DFT results

crystal	space group	case	theory	atomic volume [A^3/atom]	lab value
RbGeBiI6	P312	-	GGA-PBEsol	45.9	-
Cu7Ag	Fm-3m, no. 225	-	MACE-MPA-0 (machine-learned potential)	12.9	-
NaCl-type HgO	-	initial symmetry I4/mmm	MACE-MPA-0 (machine-learned potential)	15.0	HgO (Imm2): volume = 16.13 Å³/atom (diffraction)
Fe2CrCSn	P4/mmm, no. 123	-	GGA-PBEsol	11.4	-